Simulation summary

Ba2MgAl2Sb4 [C2/m] by r²SCAN+rVV10 => first-order pressure coefficient of the electronic gap -42.9 meV/GPa, computed derivative of the band gap with respect to ln V 1.62 eV, computed change in the smallest direct energy gap per unit volumetric strain 1.57 eV, bulk modulus 37.8 GPa
SrSe2F10 [C2/c] by r²SCAN+rVV10 => first-order pressure coefficient of the electronic gap -42.8 meV/GPa, computed derivative of the band gap with respect to ln V 1.27 eV, computed change in the smallest direct energy gap per unit volumetric strain 0.80 eV, bulk modulus 29.6 GPa
Sr2(NO3)(OH)3 [P-62m] by r²SCAN => first-order pressure coefficient of the electronic gap -37.4 meV/GPa, computed derivative of the band gap with respect to ln V 2.28 eV, computed change in the smallest direct energy gap per unit volumetric strain 3.26 eV, bulk modulus 60.8 GPa
olivine-type beryllium aluminate by r²SCAN => first-order pressure coefficient of the electronic gap 51.7 meV/GPa, computed derivative of the band gap with respect to ln V -12.2 eV, computed change in the smallest direct energy gap per unit volumetric strain -12.2 eV, bulk modulus 236 GPa [lab value: bulk modulus = 242 GPa (high-pressure X-ray diffraction)]
BaMn2Fe4O11 [Cc] by r²SCAN+U => first-order pressure coefficient of the electronic gap -5.6 meV/GPa, computed derivative of the band gap with respect to ln V 0.89 eV, computed change in the smallest direct energy gap per unit volumetric strain -0.55 eV, logarithmic volume derivative of the magnetic moment 0.19, bulk modulus 159 GPa
CsNaTiF6 [Pbcm] by r²SCAN => first-order pressure coefficient of the electronic gap 21.9 meV/GPa, computed derivative of the band gap with respect to ln V -0.68 eV, computed change in the smallest direct energy gap per unit volumetric strain -0.73 eV, bulk modulus 31.3 GPa
lithium strontium phosphate [P61] by r²SCAN => first-order pressure coefficient of the electronic gap 74.2 meV/GPa, computed derivative of the band gap with respect to ln V -5.53 eV, computed change in the smallest direct energy gap per unit volumetric strain -5.37 eV, bulk modulus 74.5 GPa
KBaNbS4 [Pnma] by r²SCAN+rVV10 => first-order pressure coefficient of the electronic gap -33.7 meV/GPa, computed derivative of the band gap with respect to ln V 0.95 eV, computed change in the smallest direct energy gap per unit volumetric strain 0.95 eV, bulk modulus 28.3 GPa
CuPt-ordered In2AsP by r²SCAN+rVV10 => first-order pressure coefficient of the electronic gap 84.1 meV/GPa, computed derivative of the band gap with respect to ln V -5.49 eV, computed change in the smallest direct energy gap per unit volumetric strain -5.49 eV, bulk modulus 65.2 GPa
ErPtSb [F-43m] by r²SCAN (remark: 4f levels left out) => first-order pressure coefficient of the electronic gap 71.5 meV/GPa, computed derivative of the band gap with respect to ln V -8.09 eV, computed change in the smallest direct energy gap per unit volumetric strain -8.09 eV, bulk modulus 113 GPa
ZnO [R3m] by r²SCAN => first-order pressure coefficient of the electronic gap 9.8 meV/GPa, computed derivative of the band gap with respect to ln V -1.47 eV, computed change in the smallest direct energy gap per unit volumetric strain -1.47 eV, bulk modulus 150 GPa [lab value: ZnO (P63mc): pressure slope of the gap = 23.5 meV/GPa; ZnO (zincite, P63mc): bulk modulus = 139.4 GPa (polycrystal, 298 K, adiabatic, 99% dense, ultrasonic interferometry)]
MgZnS2 [Pmc21] by r²SCAN => first-order pressure coefficient of the electronic gap 62.1 meV/GPa, computed derivative of the band gap with respect to ln V -4.23 eV, computed change in the smallest direct energy gap per unit volumetric strain -4.23 eV, bulk modulus 68.1 GPa
MnSb4S7 [C2/m] by r²SCAN+rVV10 => first-order pressure coefficient of the electronic gap -24.0 meV/GPa, computed derivative of the band gap with respect to ln V 0.71 eV, computed change in the smallest direct energy gap per unit volumetric strain 1.71 eV, logarithmic volume derivative of the magnetic moment 0.03, bulk modulus 29.6 GPa
half-Heusler ZrIrAs by r²SCAN => first-order pressure coefficient of the electronic gap 47.9 meV/GPa, computed derivative of the band gap with respect to ln V -8.13 eV, computed change in the smallest direct energy gap per unit volumetric strain -8.13 eV, bulk modulus 170 GPa
CuAuF5 [P-1] by r²SCAN => first-order pressure coefficient of the electronic gap 14.7 meV/GPa, computed derivative of the band gap with respect to ln V -0.46 eV, computed change in the smallest direct energy gap per unit volumetric strain 0.28 eV, logarithmic volume derivative of the magnetic moment -0.06, bulk modulus 31.6 GPa
Hf2Pt2InBi [I-42d] by r²SCAN => first-order pressure coefficient of the electronic gap 10.2 meV/GPa, computed derivative of the band gap with respect to ln V -1.42 eV, computed change in the smallest direct energy gap per unit volumetric strain -1.42 eV, bulk modulus 138 GPa
SrCaCu2F8 [I-4] by r²SCAN => first-order pressure coefficient of the electronic gap 31.5 meV/GPa, computed derivative of the band gap with respect to ln V -2.13 eV, computed change in the smallest direct energy gap per unit volumetric strain -3.19 eV, logarithmic volume derivative of the magnetic moment -0.07, bulk modulus 67.5 GPa
SrPd2S4 [P21/m] by r²SCAN => first-order pressure coefficient of the electronic gap 1.5 meV/GPa, computed derivative of the band gap with respect to ln V -0.08 eV, bulk modulus 54.5 GPa
Cr2Ti4O11 [P-1] by r²SCAN+U => first-order pressure coefficient of the electronic gap -10.3 meV/GPa, computed derivative of the band gap with respect to ln V 2.03 eV, computed change in the smallest direct energy gap per unit volumetric strain 1.52 eV, logarithmic volume derivative of the magnetic moment 0.21, bulk modulus 198 GPa
KAl5S8 [C2/m] by r²SCAN => first-order pressure coefficient of the electronic gap 9.1 meV/GPa, computed derivative of the band gap with respect to ln V -0.58 eV, computed change in the smallest direct energy gap per unit volumetric strain 0.19 eV, bulk modulus 63.8 GPa
NiS3O9 [Cc] by r²SCAN+U => first-order pressure coefficient of the electronic gap 90.7 meV/GPa, computed derivative of the band gap with respect to ln V -2.73 eV, computed change in the smallest direct energy gap per unit volumetric strain -2.72 eV, logarithmic volume derivative of the magnetic moment -0.06, bulk modulus 30.1 GPa
Y2CoCrO6 [P21/c] by r²SCAN+U => first-order pressure coefficient of the electronic gap 5.7 meV/GPa, computed derivative of the band gap with respect to ln V -1.16 eV, computed change in the smallest direct energy gap per unit volumetric strain -0.89 eV, logarithmic volume derivative of the magnetic moment 1.00, bulk modulus 203 GPa
AgIrS2 [P21/m] by r²SCAN => first-order pressure coefficient of the electronic gap 8.0 meV/GPa, computed derivative of the band gap with respect to ln V -0.85 eV, computed change in the smallest direct energy gap per unit volumetric strain -0.05 eV, bulk modulus 106 GPa
BaYAuSe3 [Cmcm] by r²SCAN+rVV10 => first-order pressure coefficient of the electronic gap -22.0 meV/GPa, computed derivative of the band gap with respect to ln V 1.17 eV, computed change in the smallest direct energy gap per unit volumetric strain 0.49 eV, bulk modulus 53.3 GPa
CsRb3Br4 [Cmmm] by r²SCAN+rVV10 => first-order pressure coefficient of the electronic gap 165 meV/GPa, computed derivative of the band gap with respect to ln V -2.50 eV, computed change in the smallest direct energy gap per unit volumetric strain -2.50 eV, bulk modulus 15.2 GPa
AgAuSe4 [P2/c] by r²SCAN => first-order pressure coefficient of the electronic gap -63.6 meV/GPa, computed derivative of the band gap with respect to ln V 2.18 eV, bulk modulus 34.4 GPa
BaSr2Cr2O8 [C2] by r²SCAN+U => first-order pressure coefficient of the electronic gap -5.7 meV/GPa, computed derivative of the band gap with respect to ln V 0.48 eV, computed change in the smallest direct energy gap per unit volumetric strain 0.29 eV, logarithmic volume derivative of the magnetic moment 0.15, bulk modulus 84.9 GPa
KNH2SO3 [Pbcm] by r²SCAN => first-order pressure coefficient of the electronic gap 131 meV/GPa, computed derivative of the band gap with respect to ln V -3.32 eV, computed change in the smallest direct energy gap per unit volumetric strain -3.80 eV, bulk modulus 25.3 GPa
ZnGe(PO4)2 [C2/m] by r²SCAN => first-order pressure coefficient of the electronic gap 5.3 meV/GPa, computed derivative of the band gap with respect to ln V -0.33 eV, computed change in the smallest direct energy gap per unit volumetric strain 0.33 eV, bulk modulus 62.8 GPa
Y2NiF8 [C2/m] by r²SCAN+U => first-order pressure coefficient of the electronic gap 10.1 meV/GPa, computed derivative of the band gap with respect to ln V -0.97 eV, computed change in the smallest direct energy gap per unit volumetric strain -0.98 eV, logarithmic volume derivative of the magnetic moment -0.02, bulk modulus 95.5 GPa
Bi3O2Se3 [I4/mmm] by r²SCAN+rVV10 => first-order pressure coefficient of the electronic gap -11.7 meV/GPa, computed derivative of the band gap with respect to ln V 0.78 eV, computed change in the smallest direct energy gap per unit volumetric strain 0.81 eV, bulk modulus 66.2 GPa
Au2SnS3 [Cmc21] by r²SCAN+rVV10 => first-order pressure coefficient of the electronic gap -66.1 meV/GPa, computed derivative of the band gap with respect to ln V 1.33 eV, computed change in the smallest direct energy gap per unit volumetric strain 1.25 eV, bulk modulus 20.2 GPa